Simulation summary

Task: estimate the GGA-PBEsol result for Ca2 Cu2 O2 S2 Zn1 (#139) (under biaxial strain of -3% in the (100) plane).
Answer: hole conductivity effective mass (directional harmonic mean) 0.685 m_0, E(ε) − E(0) 15.25 meV/atom and average in-plane normal stress (+ tensile, − compressive) -5.881 GPa

When ZrS3 (P21/m) at ambient pressure is measured, the hole mass is 0.49 m_e (along a, nano-ARPES).
Task: estimate the DFT-LDA result for ZrS3 (Cmcm) (at 1.5 GPa).
Answer: hole conductivity effective mass (directional harmonic mean) 1.205 m_0

Task: estimate the r²SCAN result for β-trilithium tantalate (external pressure of 5 GPa) (remark: doubtful).
Answer: hole conductivity effective mass (directional harmonic mean) 1.805 m_0

Q: What does r²SCAN give for keatite (silicon(IV) oxide) (uniaxially strained by +1.5% along [001], zero transverse strain) (remark: doubtful)?
A: The hole conductivity effective mass (directional harmonic mean) is 2.863 m_0.

Q: What does GGA-PBEsol give for CdZnPbSe4 (I-4) (on the lattice of CdZnSnSe4) (remark: doubtful: the gap is so narrow that the bands may be inverted)?
A: The hole conductivity effective mass (directional harmonic mean) is 0.121 m_0.

Q: What does HLE17 give for Rb2 Sb2 Se3 Te1 (#1) (remark: doubtful)?
A: The hole conductivity effective mass (directional harmonic mean) is 5.494 m_0.

Q: What does r2SCAN+D3(BJ) give for As7 Bi1 O12 (#1) (remark: doubtful)?
A: The hole conductivity effective mass (directional harmonic mean) is 2.789 m_0.

Task: estimate the r2SCAN+D3(BJ) result for ScSb3Se4Te2 (Cm) (-3% uniaxial strain along [010], other dimensions held).
Answer: hole conductivity effective mass (directional harmonic mean) 0.397 m_0, E(ε) − E(0) 7.457 meV/atom and uniaxial tensile stress (negative in compression) -2.791 GPa

Task: estimate the DFT-LDA result for Al1 In1 Mg1 S2 Te2 (#5) (remark: doubtful).
Answer: hole conductivity effective mass (directional harmonic mean) 0.598 m_0

Task: estimate the GGA-PBEsol result for sulvanite copper niobium sulfide.
Answer: hole conductivity effective mass (directional harmonic mean) 0.752 m_0

Task: estimate the MS2 result for Cu2CdSiSe3Te (Cm).
Answer: hole conductivity effective mass (directional harmonic mean) 0.259 m_0

Q: What does AM05 give for BaCu3InS4 (Ama2) (remark: doubtful)?
A: The hole conductivity effective mass (directional harmonic mean) is 0.894 m_0.

Task: estimate the r²SCAN result for Mg7 S3 Te4 (#160).
Answer: hole conductivity effective mass (directional harmonic mean) 0.562 m_0

Task: estimate the GGA-PBEsol result for C$_4$H$_7$I$_2$NTe$_2$ (#9) (uniaxially strained by +3.6% along [001], zero transverse strain).
Answer: hole conductivity effective mass (directional harmonic mean) 3.085 m_0

Task: estimate the r²SCAN result for ScGa2AlN4 (Pm) (+6.75% shear strain between [100] and [010]) (remark: doubtful).
Answer: hole conductivity effective mass (directional harmonic mean) 1.316 m_0

Q: What does HSE give for F1 Li3 S3 Te1 (#160) (remark: doubtful)?
A: The hole conductivity effective mass (directional harmonic mean) is 1.057 m_0.

Q: What does r2SCAN+D3(BJ) give for C6H14N2O10 (P-1) (remark: doubtful)?
A: The hole conductivity effective mass (directional harmonic mean) is 2.673 m_0.

Task: estimate the r²SCAN result for strontium metasilicate (SrSiO$_3$) (#221) (under biaxial strain of -1.5% in the (001) plane) (remark: doubtful).
Answer: hole conductivity effective mass (directional harmonic mean) 0.906 m_0

Q: What does r²SCAN give for C3 Ca2 (#58)?
A: The hole conductivity effective mass (directional harmonic mean) is 1.377 m_0.

Q: What does WC give for Cl4 Cu1 Li3 (#160)?
A: The hole conductivity effective mass (directional harmonic mean) is 1.471 m_0, the shear modulus (VRH average) is 6.87 GPa, the isotropic Young's modulus in the Voigt–Reuss–Hill (VRH) scheme is 19.28 GPa, the elastic stiffness constant C$_{11}$ is 47.33 GPa and the elastic stiffness constant C$_{12}$ is 31.05 GPa.

Task: estimate the GGA-PBEsol result for Al3 B4 N7 (#160) (uniaxially strained by -0.5% along [11-20]).
Answer: hole conductivity effective mass (directional harmonic mean) 0.962 m_0, E(ε) − E(0) 0.276 meV/atom and uniaxial tensile stress (negative in compression) -2.077 GPa

Task: estimate the r²SCAN result for In3Al2PSb4 (C2) (-1.5% biaxial strain in the (001) plane).
Answer: hole conductivity effective mass (directional harmonic mean) 0.150 m_0, E(ε) − E(0) 4.117 meV/atom and average in-plane normal stress (+ tensile, − compressive) -1.452 GPa

Task: estimate the DFT-LDA result for In1 La2 O6 Sc1 (#14) (external pressure of 3 GPa) (remark: doubtful).
Answer: hole conductivity effective mass (directional harmonic mean) 1.296 m_0

Task: estimate the SCAN result for CaWO4 (I41/a) (remark: doubtful).
Answer: hole conductivity effective mass (directional harmonic mean) 2.141 m_0